We ran r2SCAN meta-GGA on a (11-23)-oriented hexagonal NaGeN surface [P6_3mc, No. 186] (remark: may be polar) and found that its surface energy is 0.87 J/m2.

When monoclinic Cu2ZnNiO4 [C2/m, No. 12] is calculated with r2SCAN+U, the net moment is 0.00 μB/atom.

When CaGd2ThAs4 [R-3m] (temperature: 300) is calculated with Boltzmann equation in r2SCAN+rVV10, the mean width of the phonons, as a share of their frequency, at 300 K by the Boltzmann equation in r2SCAN is 0.58 % and the share of the lattice thermal conductivity that is tunnelling between modes at 300 K by the Boltzmann equation in r2SCAN is 1.41 %.

We ran r2SCAN meta-GGA on orthorhombic Rh2Ir [Immm, No. 71] and found that its shear modulus is 188 GPa and its Young's modulus is 470 GPa.

We ran r2SCAN meta-GGA on orthorhombic LiNbO3 [Pca2_1, No. 29] (window: 120 400) and found that its scattering efficiency of the strongest Raman line between 120 and 400 cm⁻¹ is 599.5 10⁻⁹ per cm and steradian, its scattering efficiency of all the Raman lines between 120 and 400 cm⁻¹, longitudinal ones aside is 4141.1 10⁻⁹ per cm and steradian, its share of the strongest Raman line between 120 and 400 cm⁻¹ in the spectrum's area is 9 % and its highest vibration at Γ, without the longitudinal shift is 893 cm⁻¹. In the lab, LiNbO3 (R-3) shows a highest zone-centre phonon of 738 cm⁻¹ (powder, Raman scattering).

When tetragonal LiAgIn2Te4 [I-4, No. 82] is calculated with r2SCAN meta-GGA, the density is 5.26 g/cm³, the energy above competing phases is 0 meV/atom and the cohesive energy is 2.87 eV/atom.

We ran a fit to the RPA's screening (on r2SCAN's bands) on triclinic BaSr3Sc2Ga2O10 [P1, No. 1] and found that its inverse range of the screening is 1.39 Å⁻¹.

We ran r2SCAN+U on cubic LiAlCr4O8 [F-43m, No. 216] and found that its shear modulus is 87 GPa and its Young's modulus is 226 GPa.